Compound	Symmetry	System	Theory	Remark	Result	experimental value
tetragonal AgZn2GaS4	I-42m	-	PET-MAD-S 1.6 (machine-learned potential)	-	c44 35.13 GPa; Poisson's ratio (Voigt–Reuss–Hill average) 0.336; longitudinal sound velocity vl (polycrystalline) 4.839 km/s; transverse elastic wave velocity in the polycrystal 2.407 km/s; θD from elastic constants 293.7 K	-
Ta5Pt	C2/m	(100) surface, 9.6 Å film	HISS	doubtful: the cells may differ in a second way, such as a distortion that only some of them made, so their differences needn't come from the stated change	vacuum work function 4.0 eV	-
monoclinic Rh2CoSe6 (110) surface	C2/m	d_slab = 7.2 Å	DFT-PBEsol	-	average nearest-neighbor distance 2.329 angstrom; distance between the top and bottom atomic planes of the slab 6.443 angstrom; smallest interatomic separation 2.259 angstrom	-
hexagonal CrIr5 (10-10) surface	P-62m	d_slab = 4.1 Å	DFT-PBEsol	-	magnetic moment per atom 0.4 μ_B/atom	-
monoclinic TaMo2Si6	C2/m	-	PET-OMat-S (machine-learned potential)	-	cell volume per atom 14 A^3/atom	-
tetragonal V3Ru2 (110) surface	P4/mmm	d_slab = 6.3 Å	DFT-HSE06	-	vacuum work function 4.8 eV	-
cubic Lu4NO3	Pm-3m	-	DFT-HSE06	-	cell volume per atom 13 A^3/atom	-
monoclinic NaFeO2 (sodium ferrite)	Pc	point defect Cl(O) (site 2 of 2), 1/16 substitution	r2SCAN+rVV10	doubtful: it includes the strain energy of another functional's geometry	ΔE_sub 1.9 eV	-
tetragonal Ta3B2	P4/mbm	point defect Cl(B), 1/12 substitution	DFT-PBEsol	-	ΔE_sub 3.7 eV	-
tetragonal CdHgS2 (110) surface	I-42d	d_slab = 6.2 Å	r2SCAN+SOC	doubtful: it includes the strain energy of another functional's geometry	surface energy σ 0.4 J m-2	-
monoclinic HgZn4S3Te2	Cm	-	DFT-PBEsol	-	bulk elastic modulus 61 GPa	-
monoclinic CaZrP2O8	C2/m	-	MACE-MPA-0 (machine-learned potential)	-	cell volume per atom 14 A^3/atom	-
tetragonal CaSiN2 (calcium silicon nitride)	I-42d	-	DFT-r2SCAN	-	cell volume per atom 12 A^3/atom	CaSiN2 (Pbca): volume 12.11 Å³/atom (150 K, diffraction)
WC-type ZrSe	-	neutral point defect O(i), Se-rich environment, 54 atoms per supercell	DFT-HSE06	doubtful: it includes the strain energy of another functional's geometry	formation energy E_f -3.8 eV	-
tetragonal NiIn6	P4/mmm	-	DFT-r2SCAN	-	ρ 7.613 g/cc; average distance between Ni and its 8 nearest neighbours 2.712 angstrom	-
orthorhombic SrPt2In3	Cmcm	-	r2SCAN+SOC	doubtful: it includes the strain energy of another functional's geometry	E_form -0.6 eV/atom	-